Computed values

PBEsol run on Ta4Rh (I4/m), -1.5% biaxial strain in the (001) plane finished: electronic density of states near the Fermi level (within about 0.2 eV) = 0.671 states/eV per atom, E_strain = 7.366 meV per atom, mean in-plane stress σ∥ (positive = tensile) = -4.785 GPa
r2SCAN run on rhombohedral Ag3AsO4 (R3c), under uniaxial strain of -1% in the [11-20] direction finished: calculated band gap Eg = 0.32 eV; vs observed: Ag3AsO4 (P-43n): optical gap 1.55 eV (from a Tauc plot for direct transitions, at an unstated temperature, by diffuse reflectance, on a powder)
TASK run on YScCu2O4 (P-3m1) finished: electron effective mass = 1.00 m₀
PBEsol run on monoclinic Sn3Ge7Si2 (Cm), (010)-plane biaxial strain: -2% finished: electronic density of states near the Fermi level (within about 0.4 eV) = 0.122 states/eV per atom, E_strain = 8.805 meV per atom, mean in-plane stress σ∥ (positive = tensile) = -2.721 GPa
HSE06+D3 run on triclinic C8H8O2Te2 (P-1), (001)-plane biaxial strain: +0.5% finished: first-shell Te bond distance (max.) = 2.123 Å
PBEsol run on tetragonal NbMnPt4Al2 (P4/mmm), lattice fixed to that of CrMnPt4Al2 finished: total magnetic moment per atom = 0.00 μ_B/atom
r2SCAN run on Ru4Co5 (I4/mmm) finished: ΔHf = 0.19 eV per atom
r2SCAN run on cubic CaAlBr6 (Fm-3m) finished: ΔHf = -1.39 eV per atom
MGGAC run on Ta2Cr2AlC3 (P63/mmc), +1% biaxial strain in the (0001) plane finished: calculated band gap Eg = 0.00 eV
rev-vdW-DF2 run on 1T-TiS2 finished: mean atomic volume = 18.7 Å³/atom; vs observed: volume 19.14 Å³/atom (diffraction)
r2SCAN run on tetragonal RbGaHf2O6 (P4/mmm), (110)-plane biaxial strain: +3% (remark: doubtful: two programs disagree under PBEsol) finished: E_strain = 24.51 meV per atom
r2SCAN run on tetragonal Y2Cu4Sb5 (I4/mmm) finished: electronic density of states near the Fermi level (within about 0.4 eV) = 0.288 states/eV per atom